| Compound | Space group | System | Theory | Volume [Å³ per atom] | experiment |
|---|---|---|---|---|---|
| CaAuCd3 | I4mm | - | SOGGA | 23 | - |
| TaCu₅ | P6̄2m, No. 189 | +3% uniaxial strain along [0001] | DFT (PBEsol) | 13 | - |
| PbO | P63mc | - | r2SCAN+rVV10 | 21 | PbO (P4/nmm): volume = 19.68 Å³/atom (77 K, diffraction) |
| Ni₂SSe₂ | R3̄m, No. 166 | at 1.5 GPa | r2SCAN+rVV10 | 16 | - |